Computed values

According to r2SCAN+rVV10, orthorhombic Ti2Co3NiAl10 (Amm2) has a density of states within about 0.4 eV of the Fermi level of 0.416 states/eV per atom.
When C4H21NO6 (P21/m) at ambient pressure is measured, the volume is 8.27 Å³/atom (100 K, diffraction). According to CHGNet 0.3.0+D3(BJ) (machine-learned potential), C4H21NO6 (P21/m) (at 2 GPa) has a volume of 7 Å³ per atom.
At the DFT-r2SCAN level, triclinic LaY5Sc2O12 (P1) shows a volume of 15 Å³ per atom.
According to DFT-HSE06, tetragonal Lu5SbBi4 (I4/m) (fixed Y5SbBi4 cell) has a density of states within about 0.2 eV of the Fermi level of 0.087 states/eV per atom.
When unstrained LuTaO4 (phase not stated) is measured, the density is 9.75 g/cm³. According to DFT-r2SCAN, orthorhombic lutetium tantalate (Cmc21) (+3% strain applied along the [001] axis) has a lattice constant a of 3.801 Å, a lattice constant b of 15.18 Å, a lattice constant c of 5.521 Å, a density of 8.755 g/cm³, a mean distance to the nearest neighbour of 2.001 Å and a shortest distance from Ta to its first shell of neighbours of 1.860 Å.
According to PET-OMat-S (machine-learned potential), trigonal PbMgZnSe3 (P3m1) has a formation energy of -0.7 eV per atom.
At the MACE-MPA-0 (machine-learned potential) level, cubic K2ZrTaC6 (Fm-3m) shows a bulk modulus of 70 GPa.
At the MACE-MPA-0 (machine-learned potential) level, FeGa4Al (I4/mcm) (+3% uniaxial strain along [110]) shows a volume of 16 Å³ per atom.
According to DFT-HSE06, rhombohedral Sc4Ag2AuAl (R-3m) has an elastic constant C33 of 178.0 GPa, an elastic constant C44 of 37.48 GPa, a Poisson's ratio (Hill average) of 0.304, a longitudinal speed of sound in a polycrystal of 4.741 km/s, a transverse speed of sound in a polycrystal of 2.515 km/s and an elastic Debye temperature of 308.8 K.
At the DFT (LDA) level, Si4C3Ge (Pm) (+3.6% shear strain between [100] and [010]) shows a density of states within about 0.2 eV of the Fermi level of 0.126 states/eV per atom.
At the SCC-DFTB+LJ (tight binding) level, triclinic C9H5N (P-1) (at 4 gigapascals) shows a theoretical smallest direct gap of 3.516 eV.
At the AM05 level, tetragonal Cr5B3 (I4/mcm) shows a density of states within about 0.4 eV of the Fermi level of 0.823 states/eV per atom.
At the DFT-r2SCAN level, tetragonal MgAg2SiTe4 (I-42m) (-1% strain applied along the [110] axis) shows a volume of 31 Å³ per atom.
According to PET-OMAD-S (machine-learned potential), trigonal K2MgCoH6 (P-3m1) (at 5 gigapascals) has a volume of 12 Å³ per atom.
According to r2SCAN+rVV10, orthorhombic VSi2C3 (Cmc21) (Cmc21 chemical order, 44% hetero-pairs) (remark: doubtful: it includes the strain energy of another functional's geometry) has a formation energy of -0.1 eV per atom.
According to DFT-r2SCAN, tetragonal CePdAs2 (P4/nmm) has a density of states within about 0.2 eV of the Fermi level of 0.831 states/eV per atom.
According to DFT-PBEsol, Be2Hg2Se3Te (Cm) has a mean distance from the Be site to its 4 nearest neighbours of 2.350 Å.
At the LAK level, tetragonal ThCuSbO (P4/nmm) shows a density of states within about 0.2 eV of the Fermi level of 0.043 states/eV per atom.
According to DFT-HSE06, monoclinic AlGaTeSSe (Pc) ([100], [010] shear strain component = +1.12%) has a theoretical band gap of 2.8 eV.
At the DFT-r2SCAN level, Ti5NbC2 (Pm) shows a density of states within about 0.2 eV of the Fermi level of 0.689 states/eV per atom.
In experiments on SrBiO3 (P21/c), a = 5.948 Å (diffraction refinement in P21/n, on the paper's own axes). At the DFT-r2SCAN level, SrBiO3 (P21/c) shows a lattice constant a of 5.957 Å, a lattice constant b of 6.140 Å, a lattice constant c of 10.38 Å, a density of 7.355 g/cm³, a mean distance to the nearest neighbour of 2.225 Å and a β of the conventional cell of 125.0 °.
At the DFT-PBEsol level, hexagonal EuPd5 (P6/mmm) (biaxially strained by +0.5% in the (0001) plane) shows a net magnetic moment of 1.1 μB per atom.
According to DFT-r2SCAN, tetragonal Ti3Pd5 (P4/mmm) has a bulk modulus of 177 GPa.
At the MACE-MPA-0 (machine-learned potential) level, rhombohedral VMo5ZrN7 (R3m) shows a lowest optical phonon at the zone centre (negative if imaginary) of -34.99 cm⁻¹.
At the DFT-HSE06 level, Na2NiSnO4 (P2/m) (spins parallel) shows a net magnetic moment of 0.2 μB per atom.
At the BEEF-vdW level, monoclinic ordered CdAlSi0.5Ge0.5O4F (C2) (-2.4% strain applied along the [010] axis) shows a theoretical smallest direct gap of 2.921 eV.
At the MS-B86bl level, Pt2Ag5Au5 (Pmmm) (-1% uniaxial strain along [010]) shows a density of states within about 0.4 eV of the Fermi level of 0.389 states/eV per atom.
At the TM level, monoclinic CoNi2Se4 (C2/m) (biaxially strained by -0.5% in the (010) plane) shows a density of states within about 0.2 eV of the Fermi level of 0.608 states/eV per atom.
According to TASK, monoclinic CH3F (P21/c) has a mean electron effective mass of 1.25 electron masses.
At the DFT-r2SCAN level, trigonal Lu3PBi2 (P-3m1) (biaxially strained by -0.75% in the (0001) plane) shows a volume of 26 Å³ per atom.
According to PBEsol+DMFT, tetragonal copper iron sulfide (I-4) (+3% strain applied along the [001] axis) has a largest lasting moment of a d shell in the paramagnet of 2.289 μB and a largest instantaneous moment of a d shell of 2.703 μB.
According to vdW-DF-cx, BaZn2O3 (Immm) has a theoretical band gap of 1.6 eV.